We ran r2SCANh on NiPS3 (space group C2/m) (r2SCAN+rVV10 optimized structure) and found that its computed smallest direct gap is 2.73 eV. Measurements on NiPS3 (C2/m) find an optical gap of 1.6 eV (monoclinic).
When dimorphite (As4S3) (space group Pnma) is calculated with r2SCAN+rVV10, the K0 is 11 GPa. In the lab, As4S3 (Pnma) shows a bulk modulus of 17 GPa (dimorphite, static compression).
When zinc blende InSb (space group F-43m) is calculated with r2SCAN+D4, the V/N is 35 Å³ per atom. As measured, InSb (F-43m) has a volume of 33.85 Å³/atom (diffraction).
When Cs2TeI6 (space group Fm-3m) is calculated with LAK, the computed smallest direct gap is 1.77 eV.
When CsCl-type TlBr (space group Pm-3m) is calculated with rev-vdW-DF2, the V/N is 31 Å³ per atom. As measured, it has a volume of 31.52 Å³/atom (diffraction).
When NbYSr2O6 (space group P2_1/c) is calculated with LDA, the V/N is 13 Å³ per atom. When it is measured, the volume is 14.05 Å³/atom (293 K, diffraction).
We ran LDA on CaTi2O4-type Cr2MgO4 and found that its isotropic shear modulus is 112 GPa, its tensile modulus (isotropic) is 287 GPa, its isotropic transverse contraction ratio is 0.282, its elastic modulus C11 is 372 GPa, its elastic modulus C12 is 143 GPa and its elastic modulus C13 is 91.6 GPa.
We ran G0W0@r2SCAN on wurtzite MgTe (space group P63mc) (on the r2SCAN+rVV10 structure) and found that its computed smallest direct gap is 4.14 eV. As measured, it has a band gap of 3.49 eV (β, wurtzite, direct).